Calculated properties

HfTi2NbN4 (#156) by DFT-PBEsol → single-crystal elastic constant C33 622.2 GPa, single-crystal elastic constant C44 110.3 GPa, Poisson's ratio from the Hill-averaged bulk and shear moduli 0.271, longitudinal wave velocity of the polycrystalline aggregate 7.669 km/s, S-wave velocity of the polycrystalline material 4.298 km/s, θD from elastic constants 658.2 K
YScAs2 (#166), lattice fixed to that of YScSb2 by DFT-r2SCAN → electronic density of states near the Fermi level (within about 0.2 eV) 0.064 states/eV per atom
Ir2AgZn3 (Cmmm) by DFT-r2SCAN (remark: without LO-TO splitting) → maximum zone-center phonon frequency (no LO-TO splitting) 229 cm^-1
TaZr2W3C3 (#156) by rSCAN → enthalpy of formation -0.40 eV per atom
ordered Cd0.25Hg0.5Mg0.25Te (#82) by DFT-HSE06 → unit-cell parameter a 6.533 angstrom, cell length c 13.10 angstrom, mass per unit volume 6.229 g/cm3, average nearest-neighbour interatomic distance 2.816 angstrom
HgCd3STe3 (R3m) by DFT-PBEsol → computed Eg 0.00 eV
Ca2YMg3 (#123) by PET-MAD-S 1.6 (machine-learned potential) → Voigt–Reuss–Hill shear modulus 16.14 GPa, E_Hill 40.80 GPa, single-crystal elastic constant C11 38.69 GPa, single-crystal elastic constant C12 24.39 GPa, single-crystal elastic constant C13 24.18 GPa, single-crystal elastic constant C33 36.34 GPa
ordered HgS0.75Te0.25 (#156) by PET-OMAD-S (machine-learned potential) → Voigt–Reuss–Hill shear modulus 12.51 GPa, E_Hill 34.71 GPa, single-crystal elastic constant C11 67.98 GPa, single-crystal elastic constant C12 46.25 GPa, single-crystal elastic constant C13 37.24 GPa, single-crystal elastic constant C33 86.25 GPa
CZTS (#82), -4.5% axial strain in the [001] direction by B1WC → computed Eg 1.16 eV
ordered Cd0.5Zn0.5Se0.25Te0.75 (#160) by DFT-HSE06 → computed minimum direct band gap 1.061 eV, orientationally averaged effective hole mass (harmonic average) 0.266 m0
gallium niobate (#30) by DFT-r2SCAN (remark: doubtful) → electron effective mass 2.85 m0
CuBO2 (#15) by MACE-MPA-0+D3(BJ) (machine-learned potential) → highest Γ-point phonon frequency of the simulation cell 1035 cm^-1
Ir4Ni (#166), -3% (0001) biaxial strain by DFT (LDA) → electronic density of states near the Fermi level (within about 0.2 eV) 1.154 states/eV per atom
Y2CS (#194) by PET-MAD-S 1.6 (machine-learned potential) → lowest zone-centre optic mode frequency (negative when imaginary) 70.15 cm^-1
A15 V3Ge by rVV10 → computed Eg 0.00 eV; vs experiment: band gap 0 eV (a metal, no gap)
Ca2LaRuO6 (P-1), on the lattice of Ba2LaRuO6 by DFT-PBEsol (remark: doubtful: the cells may differ in a second way, such as a distortion that only some of them made, so their differences needn't come from the stated change) → lowest zone-centre optic mode frequency (negative when imaginary) 110.6 cm^-1
Hf4PdGa (#97) by DFT-PBEsol (remark: without LO-TO splitting) → maximum zone-center phonon frequency (no LO-TO splitting) 253 cm^-1
zirconium germanate (#65), -1.5% (010) biaxial strain by revM11 → computed Eg 9.10 eV
tetragonal YNbO4 (I41/a), +0.8% biaxial strain in the (001) plane by PET-OMAD-S (machine-learned potential) → E_strained − E_unstrained 1.559 meV/atom, direction-averaged in-plane stress σip (positive for tension) 2.533 GPa
InGaS3 (#36), under uniaxial strain of -3% in the [100] direction, other dimensions fixed by r2SCAN+D3(BJ) (remark: without LO-TO splitting) → maximum zone-center phonon frequency (no LO-TO splitting) 401 cm^-1
ZrAuGa (#216) by WC (remark: without LO-TO splitting) → maximum zone-center phonon frequency (no LO-TO splitting) 197 cm^-1
ordered LaZnGe0.5Sn0.5 (#187) by MACE-MPA-0 (machine-learned potential) → Voigt–Reuss–Hill shear modulus 39.27 GPa, E_Hill 96.30 GPa, single-crystal elastic constant C11 130.2 GPa, single-crystal elastic constant C12 35.57 GPa, single-crystal elastic constant C13 38.47 GPa, single-crystal elastic constant C33 66.83 GPa
ZrCrN (#129) by OFR2 → electronic density of states near the Fermi level (within about 0.2 eV) 0.561 states/eV per atom
ordered In0.75Ga0.25Bi (#215) by DFT (LDA) → V/N 35.5 Å³/atom
CaLa2TiO6 (#146) by DFT-PBEsol → enthalpy of formation -3.34 eV per atom
CaTaNO2 (#99) by SevenNet-l3i5 (machine-learned potential) → Voigt–Reuss–Hill shear modulus 44.14 GPa, E_Hill 115.7 GPa, single-crystal elastic constant C11 275.6 GPa, single-crystal elastic constant C12 80.58 GPa, single-crystal elastic constant C13 85.87 GPa, single-crystal elastic constant C33 77.87 GPa
CoNi3Fe2 (#10) by DFT-HSE06 (remark: doubtful: the cell isn't fully relaxed) → V/N 11.6 Å³/atom
Mg4GeSiO8 (P3m1) by DFT-r2SCAN (remark: without LO-TO splitting) → maximum zone-center phonon frequency (no LO-TO splitting) 953 cm^-1
Li2RhO2F (#164) by DFT-PBEsol → V/N 9.1 Å³/atom
FrKBr2 (#166) by DFT-PBEsol → electron effective mass 0.34 m0
ordered Mg0.5Zn0.25Cd0.25S (#82) by DFT-r2SCAN → enthalpy of formation -1.28 eV per atom
Ca4Po3Te (#221) by DFT-PBEsol → orientationally averaged effective hole mass (harmonic average) 0.233 m0, Voigt–Reuss–Hill shear modulus 22.73 GPa, E_Hill 56.62 GPa, highest Γ-point phonon frequency of the simulation cell 162.6 cm^-1, mixing energy relative to CaPo and CaTe in the Fm-3m structure 4.388 meV/atom, Poisson's ratio from the Hill-averaged bulk and shear moduli 0.245